Q: What does WC give for RuNiSi4 in R-3m (at 1.5 GPa)?
A: The density of states within about 0.2 eV of the Fermi level is 0.345 states/eV per atom.

Experimentally, SiC (4H, P63mc) has a band gap of 3.29 eV.
Task: estimate the HSE06@PBE result for SiC in P-6m2.
Answer: theoretical band gap 2.40 eV